When scheelite-type SrMoO4 (I41/a) is calculated with HSEsol, the static dielectric constant is 9. Experiment gives SrMoO4 (I41/a) a static permittivity of 9.49 (ceramic, microwave frequency).
We ran LAK on Pd2MnSn (Fm-3m) and found that its volume is 17 Å3/atom. When it is measured, the volume is 16.25 Å³/atom (diffraction).